DFT results

MACE-MPA-0 (machine-learned potential) gives VMoCo2Si2 (space group P-4m2, tetragonal) an average volume per atom of 14.0 Å³ per atom. r²SCAN gives Zr2N2S (space group P63/mmc, hexagonal) a calculated largest E_g near the Fermi energy of 0.899 eV and a calculated E_gap (HOMO-LUMO) of 0.899 eV. Experiment gives Zr2N2S (P63/mmc) an optical gap of 2.9 eV (film, nanostructure, 99 nm, ellipsometry). PBEsol gives neutral interstitial Ta (Ta_i) in Ta2O5 (space group Pbam, orthorhombic) (28-atom cell) a maximum atomic displacement in the host lattice of 0.639 angstrom. r2SCAN+SOC gives Bi substituting for Ge in Si3C2Ge (space group P21) (1 in 4) (remark: doubtful: it includes the strain energy of another functional's geometry) a substitutional energy of 2.53 eV. MACE-MPA-0 (machine-learned potential) gives Mn substituting for Fe in Fe (space group I4/mmm) (1 in 32) (remark: doubtful) a substitutional energy of -0.13 eV. PET-OMat-S (machine-learned potential) gives a neutral Nb vacancy (V_Nb) in TaNbC2 (space group R-3m, rhombohedral) (32-atom cell, from the pure elements) a formation energy of 3.90 eV. PBE predicts that substitutional Ag (Ag_Pt) in face-centered cubic Pt (1 in 27) has a density of states within about 0.4 eV of the Fermi energy of 1.430 states/eV per atom. r²SCAN gives the ZrTiGe2Si2(100) surface (space group C2, monoclinic) (8.7 Å film) a γ_surf of 1.47 J m⁻².